Calculated properties

PBE predicts that TiSiO4 (I41md, #109) (under 4.5 GPa pressure) has a relative volume change of -1.897 %.
HSE06@PBE predicts that Li2Bi2Se3S (Imm2) has a theoretical energy band gap of 0.70 eV.
RPBE gives ordered Zr0.5Hf0.5O2 (I-4m2, #119) an average volume per atom of 14.7 Å3/atom.
PBEsol predicts that MnCoS2 (R-3m, #166) (+2% strain applied along the [0001] axis) has an average volume per atom of 13.6 Å3/atom.
PET-OMAD-S (machine-learned potential) predicts that HfW (Pm-3m, #221) has an average volume per atom of 17.9 Å3/atom.
GFN1-xTB (tight binding) gives ordered Si0.5Ge0.5 (Cm, #8) ((010) plane strained biaxially by +1.6%, remaining dimensions unchanged) (remark: without LO-TO splitting) a maximum zone-center phonon frequency (no LO-TO splitting) of 406 1/cm. Measurements on Si0.5Ge0.5 (diamond-type random alloy, Fd-3m) find a highest zone-centre phonon of 490 cm⁻¹ (film, 300 K, Raman scattering).
revTPSS gives CuAu-ordered Ga0.5Al0.5N a theoretical direct gap Eg,dir of 2.746 eV.
PBE+D3(BJ) predicts that LiO8 (C2/m, #12) has a density of electronic states g(E) within roughly 0.2 eV on either side of the Fermi level of 0.358 states/eV per atom.
PET-OMat-S (machine-learned potential) predicts that fcc Ti has an average volume per atom of 17.2 Å3/atom. As measured, Ti (P63/mmc) has a volume of 17.64 Å³/atom (diffraction).
PBE gives ordered Ge0.5Si2.5N4 (I-4, #82) (-3% equibiaxial strain in (001)) (remark: doubtful) a hole conductivity effective mass (directional harmonic mean) of 1.317 m₀ and a total energy per atom referenced to zero strain of 19.27 meV per atom.
MACE-MPA-0 (machine-learned potential) gives BaSnS2 (P21/c, #14) (+2% strain applied along the [010] axis) a total energy per atom referenced to zero strain of 1.185 meV per atom and a uniaxial stress (tension positive) of 0.610 GPa.
mBJ gives Li6AsPO8 (P23) a theoretical direct gap Eg,dir of 6.916 eV.
PBE predicts that Cr11MnAs7 (Pm) has an a of 9.209 angstrom, a unit-cell edge length b of 3.602 angstrom, a unit-cell parameter c of 9.211 angstrom and a cell angle beta (conventional cell) of 119.8 deg.
PBEsol predicts that Ga2AlN3 (P3m1, #156) (+1% equibiaxial strain in (11-20)) has an electron effective mass m* of 0.21 m₀.
r2SCAN predicts that a two-dimensional structure of ZrMo2O8 (uniaxially strained in-plane by +3.2%, normal to a shortest lattice vector) has an electron effective mass m* of 0.65 m₀.
PET-OMat-S (machine-learned potential) gives LiC (P63/mmc, #194) a formation energy of 2.00 eV/atom. In the lab, Li2C2 (Immm) shows a formation enthalpy of -59.4 kJ/mol (298 K).